Calculated properties

formula	space group	system	theory	remark	calculated VBM–CBM gap [eV]	experimental value
(100)-oriented PdNi4Cu4 surface	No. 139	7.6 Å thick film	HISS	-	0.0	-
(10-10)-oriented 211 MAX phase Ta2AlC surface	-	10.6 Å thick film	HSE	-	0.0	bulk Ta2AlC (211 MAX phase, P63/mmc): band gap 0 eV (a metal, no gap)
BaMgAuGa2	No. 44	-	GGA-PBEsol	-	0.0	-
Y5PtZn4	P4/mmm	(110) surface, 10.0 Å film	LDA	-	0.0	-
(110)-oriented CrRh surface	No. 123	9.2 Å thick film	PBEsol+DMFT	-	0.0	-
BaMg2As2	I4/mmm	(100) surface, 12.9 Å film	HSE	-	0.9	-
TaFePt2	No. 139	-	HISS	-	0.0	-
HfSe2	No. 166	-	SCAN	-	0.7	HfSe2 (P-3m1): band gap 1.13 eV (n-type)
(010)-oriented V2CuGa surface	No. 11	7.8 Å thick film	HISS	-	0.0	-
(100)-oriented Pb3Sn2SeTe4 surface	No. 139	8.9 Å thick film	HISS	-	1.0	-
(010)-oriented BaYNO surface	No. 29	8.4 Å thick film	HISS	-	2.1	-
BiAs3Se6	P21/m	(010) surface, 7.7 Å film	HSE	-	1.2	-
InAlO3	No. 36	-	DD-r2SCANH	-	5.4	-
(11-20)-oriented V4ZnC2S surface	No. 187	7.5 Å thick film	r²SCAN	-	0.0	-
(001)-oriented Cu7GaAl4 surface	No. 2	19.0 Å thick film	HISS	-	0.0	-
(001)-oriented clinopyroxene CaZnGe2O6 surface	No. 15	10.5 Å thick film	r²SCAN	-	3.2	-
Ga2SbAs	No. 65	-	sX-LDA	-	0.4	GaAs0.5Sb0.5 (alloy, F-43m): band gap 0.81 eV
(001)-oriented Rb2VSe5 surface	No. 5	4.9 Å thick film	r2SCAN+rVV10	not the ground state	1.3	-
(10-10)-oriented MgZn2-type LuRe2 surface	-	4.6 Å thick film	HSE	-	0.0	-
ScNbO4	C2/m	(110) surface, 11.1 Å film	HSE	-	5.1	bulk ScNbO4 (monoclinic wolframite-type, P2/c): band gap 4.8 eV (powder, UV-vis diffuse reflectance)
Ga5P3As2	No. 8	-	HSE	-	2.1	GaAs0.4P0.6 (alloy, F-43m): band gap 2.1 eV (300 K)
(100)-oriented Au3In4Sb2 surface	No. 71	9.3 Å thick film	HSE	-	0.0	-
(11-20)-oriented BeCdSSe surface	No. 156	9.5 Å thick film	mTASK	-	3.3	-
(110)-oriented RhInBi surface	No. 216	11.4 Å thick film	HSE	-	0.0	-